Q: What does HSE06@PBE give for pyrite-type CdS$_{2}$?
A: The calculated band gap is 2.25 eV.

Q: What does PW91 give for MgO in Pm$\bar{3}$n, No. 223?
A: The polycrystalline shear modulus in the Voigt-Reuss-Hill approximation is 31.15 GPa, the polycrystalline Young's modulus (Hill) is 83.22 GPa and the total energy with respect to the NaCl-type structure is 199.5 meV per atom.
Experimentally, MgO (Fm-3m) has a shear modulus of 129 GPa and a Young's modulus of 310 GPa (at room temperature, on a single crystal).

Task: estimate the PBEsol result for ordered NiGe$_{0.5}$Si$_{0.5}$ in Pmc2$_{1}$, No. 26 (+0.5% biaxial strain in the (010) plane).
Answer: N(E) within ~0.2 eV of E$_{F}$ 0.271 states/eV per atom, energy relative to the unstrained structure 0.545 meV per atom and direction-averaged in-plane stress σ$_{ip}$ (positive for tension) 1.396 GPa

Task: estimate the PET-MAD-S 1.6 (machine-learned potential) result for Hf$_{2}$ZrTiN$_{4}$ in Cm, No. 8 (+1.5% biaxial strain in the (001) plane).
Answer: atomic volume 11.5 Å³/atom

Task: estimate the r2SCAN result for Mn$_{5}$PtNi$_{4}$ in P4/mmm, No. 123.
Answer: total magnetic moment per atom 2.34 μ_B/atom

Q: What does SevenNet-0 (machine-learned potential) give for Sr$_{2}$CaTi$_{3}$O$_{9}$ in Cmmm, No. 65?
A: The ΔH$_{f}$ is -3.16 eV atom⁻¹.

Q: What does PBE give for GaIn$_{2}$BP$_{4}$ in Pm, No. 6 (+3% shear strain between [010] and [001]) (remark: doubtful: the gap is so narrow that the bands may be inverted)?
A: The hole eff. mass (directional harmonic avg.) is 0.191 m₀.

Q: What does r2SCAN give for BaCa$_{2}$Ti$_{3}$O$_{9}$ in Cmmm, No. 65 (on the lattice of BaSr2Ti3O9)?
A: The nearest-neighbor distance averaged over all atoms is 2.113 angstrom and the average distance from the Ca site to its 12 nearest neighbors is 2.766 angstrom.

Task: estimate the MACE-MPA-0 (machine-learned potential) result for AlIn$_{3}$Sb$_{2}$Bi$_{2}$ in Fmm2, No. 42.
Answer: atomic volume 31.8 Å³/atom

Task: estimate the LDA result for MnSe in P6$_{3}$/mmc, No. 194.
Answer: ΔH$_{f}$ -0.40 eV atom⁻¹
In the lab, MnSe (Fm-3m) shows a formation enthalpy of -154.81 kJ/mol.

Q: What does PBEsol give for Au$_{2}$CuSn$_{3}$ in C2/m, No. 12?
A: The unit-cell parameter a is 22.16 angstrom, the b is 4.262 angstrom, the unit-cell parameter c is 5.364 angstrom, the D$_{calc}$ is 10.67 g/cc, the nearest-neighbor distance averaged over all atoms is 2.704 angstrom and the interaxial angle β in the conventional cell is 90.38 °.

Task: estimate the PBE result for Sn4Ge2SeTe5 in P3m1 (+3% biaxial strain in the (0001) plane).
Answer: atomic volume 31.4 Å³/atom

Task: estimate the RPBE result for BaZn2P2 in I4/mmm (remark: doubtful: it includes the strain energy of another functional's geometry).
Answer: ΔH$_{f}$ -0.60 eV atom⁻¹

Task: estimate the r2SCAN result for WSe$_{3}$ in Pm$\bar{3}$m, No. 221.
Answer: N(E) within ~0.2 eV of E$_{F}$ 0.667 states/eV per atom

Q: What does MACE-MPA-0 (machine-learned potential) give for Ni$_{3}$Cd$_{2}$Ga in P4/mmm, No. 123?
A: The softest optical mode frequency at q = 0 (negative if unstable) is 79.21 1/cm.

Task: estimate the LDA (VWN) result for Mn5FeSn2 in Amm2.
Answer: total magnetic moment per atom 2.21 μ_B/atom

Task: estimate the PBEsol result for BaSrTi2O6 in P4/mmm.
Answer: electron effective mass m* 0.55 m₀

Q: What does PBEsol give for FeGa$_{2}$Te$_{4}$ in P$\bar{4}$2m, No. 111 (at 6 GPa)?
A: The calculated band gap is 0.00 eV.

Q: What does rev-vdW-DF2 give for In3Ge2 in R-3m?
A: The N(E) within ~0.2 eV of E$_{F}$ is 0.488 states/eV per atom.

Q: What does PBEsol give for ordered GaAs$_{0.8}$Sb$_{0.2}$ in Imm2, No. 44 (+0.5% biaxial strain in the (010) plane)?
A: The energy relative to the unstrained structure is 0.425 meV per atom and the direction-averaged in-plane stress σ$_{ip}$ (positive for tension) is 0.683 GPa.

Q: What does PBE give for Sr$_{2}$NbAgO$_{6}$ in Fm$\bar{3}$m, No. 225 (on the lattice of Sr2NbCuO6)?
A: The nearest-neighbor distance averaged over all atoms is 2.117 angstrom and the average distance from the Ag site to its 6 nearest neighbors is 2.048 angstrom.

Q: What does SevenNet-l3i5 (machine-learned potential) give for YFe$_{3}$GaBi in P$\bar{6}$m2, No. 187 (remark: not the ground state)?
A: The softest optical mode frequency at q = 0 (negative if unstable) is 49.29 1/cm.

Task: estimate the LDA result for InAu7O4 in C2/m (+1% biaxial strain in the (100) plane).
Answer: calculated band gap 0.35 eV

Task: estimate the LAK result for Ge$_{2}$ZrSnO$_{6}$ in R3m, No. 160 (-1% biaxial strain in the (10-10) plane) (remark: doubtful).
Answer: hole eff. mass (directional harmonic avg.) 2.133 m₀

Q: What does rSCAN give for RbCl in Pm-3m (+2.4% biaxial strain in the (110) plane)?
A: The energy relative to the unstrained structure is 3.192 meV per atom and the direction-averaged in-plane stress σ$_{ip}$ (positive for tension) is 0.827 GPa.

Q: What does PBEsol give for wolframite-type MgWO$_{4}$ (+0.8% biaxial strain in the (100) plane)?
A: The electron effective mass m* is 2.32 m₀.

Q: What does PBEsol give for a nanosheet of SnPtS$_{3}$Se (remark: doubtful)?
A: The E$_{vac}$ − E$_{CBM}$ is 5.02 eV.

Task: estimate the PBEsol result for TaNbSi2 in R-3m.
Answer: N(E) within ~0.2 eV of E$_{F}$ 0.635 states/eV per atom

Task: estimate the PET-MAD-S 1.6 (machine-learned potential) result for SrPd$_{2}$AsP in I4mm, No. 107.
Answer: polycrystalline shear modulus in the Voigt-Reuss-Hill approximation 39.21 GPa, polycrystalline Young's modulus (Hill) 101.8 GPa, second-order elastic constant C$_{11}$ 138.8 GPa, second-order elastic constant C$_{12}$ 40.70 GPa, second-order elastic constant C$_{13}$ 65.65 GPa and second-order elastic constant C$_{33}$ 135.6 GPa

Task: estimate the PBE result for zinc blende Sn$_{0.5}$Ge$_{0.5}$.
Answer: total-energy difference E − E_R$\bar{3}$m -77.00 meV per atom

Task: estimate the SevenNet-0+D3(BJ) (machine-learned potential) result for In2GeSiO7 in Cm.
Answer: softest optical mode frequency at q = 0 (negative if unstable) 95.00 1/cm

Q: What does PBE give for CaIn in Pm$\bar{3}$m, No. 221?
A: The ⟨v$_{F}$⟩ is 8.835 10⁵ m/s, the polycrystalline shear modulus in the Voigt-Reuss-Hill approximation is 20.48 GPa, the polycrystalline Young's modulus (Hill) is 50.92 GPa, the second-order elastic constant C$_{11}$ is 46.25 GPa, the second-order elastic constant C$_{12}$ is 26.40 GPa and the second-order elastic constant C$_{44}$ is 33.13 GPa.